First-principles data

[HISS] InCrFCl2 (P4/mmm), spins up-up-down: magnetic moment per atom = 0.27 μB/atom
[PBEsol] Ti4CoCu8Al3 (P4/mmm): magnetic moment per atom = 0.22 μB/atom
[PBEsol] Co2B (I4/mcm): magnetic moment per atom = 0.58 μB/atom; vs experimental value: net moment 0.54 μB/atom (at a low temperature, by magnetometry, on a single crystal)
[PBEsol] Sn2Mn3S2 (R-3m): magnetic moment per atom = 0.71 μB/atom
[SCAN+rVV10] NiPt6Fe (P4/mmm), (001) plane strained biaxially by +2%, remaining dimensions unchanged: magnetic moment per atom = 0.76 μB/atom
[r2SCAN] RuTiBa4O8 (Cmmm), -1.5% strain along the [010] axis, no transverse cell relaxation: magnetic moment per atom = 0.14 μB/atom
[rMS-RPBEl] HfTi2PbO6 (Fm-3m), 8 GPa (remark: doubtful): magnetic moment per atom = 0.16 μB/atom
[B1WC] NiNa2Mn2O6 (R3): magnetic moment per atom = 0.18 μB/atom
[HSE06+D3(BJ)] CuOF (C2/m): magnetic moment per atom = 0.33 μB/atom
[LDA] Pd3Fe2 (Cmcm), AFM ↑↑↓↓: magnetic moment per atom = 0.00 μB/atom
[HSE06] Al2CoRh2 (I4/mmm) (remark: doubtful: the cell isn't fully relaxed): magnetic moment per atom = 0.60 μB/atom
[revPBE0] Eu2H3Br (P-3m1): magnetic moment per atom = 2.33 μB/atom
[optPBE-vdW] CuSr2N2O8 (C2/m): magnetic moment per atom = 0.08 μB/atom
[LDA] NiRhPdGa (F-43m), +2% biaxial strain in the (001) plane: magnetic moment per atom = 0.18 μB/atom
[MVS] layered perovskite VSr2O4: magnetic moment per atom = 0.14 μB/atom
[PBEsol] TiZnCd2 (P4/mmm), on the lattice of TiZnIn2: magnetic moment per atom = 0.00 μB/atom